Calculated properties

crystal & space group & case & functional & theoretical band gap E$_g$ [eV] & measured \\
\hline
Hf2TiN & Immm & (100) surface, 11.3 Å film & vdW-DF-cx & 0.00 & - \\
cesium silver chloride (CsAgCl$_2$) & Cmcm & - & revTPSS & 2.44 & band gap = 4.17 eV (powder, UV-vis absorption) \\